compound	symmetry	experiment	theory	shear modulus [GPa]	Young's modulus [GPa]
triclinic Cr9Si2O15(CH3)2(BO3)	P-1, #2	-	r2SCAN+U+rVV10	34	84
Hf4MnOs2Ir	P4/mmm	-	r2SCAN	112	287
NiIn	C2/m	-	r2SCAN	51	134
KLiY2Ge2S6	P21/m	-	r2SCAN+rVV10	21	50
orthorhombic PdO2	Pnnm, #58	-	r2SCAN+rVV10	55	139
monoclinic Na2ZnGeO4	Pc, #7	-	r2SCAN	30	79
triclinic Bi2O3	P-1, #2	Bi2O3 (β (tetragonal)): Young's modulus 90 GPa (490 nm film on fused quartz, (021) oriented, nanoindentation)	r2SCAN+D4	24	60
SnGe4O(AsO4)6	R-3	-	r2SCAN+rVV10	41	98
X2-Lu2SiO5	C2/c	shear modulus 71 GPa (polycrystal, 295 K, impulse excitation), Young's modulus 176 GPa (polycrystal, 295 K, impulse excitation)	r2SCAN	68	169
tetragonal ordered In0.5Ga0.5As	I-42d, #122	-	r2SCAN	37	93
Pt4Ge	Cmmm	-	r2SCAN	57	159
monoclinic Cu9O8(O2)	P21/c, #14	-	r2SCAN+U+rVV10	42	114